DFT results

Q: What does BEEF-vdW give for PtTe (R-3m, #166)?
A: The E_f is -0.3 eV/atom.

Task: estimate the optB88-vdW result for iron(III) oxychloride (Pmmn, #59).
Answer: bulk modulus K 42 GPa
In the lab, it shows a bulk modulus of 45 GPa (FeOCl type, 6 K, XRD equation of state).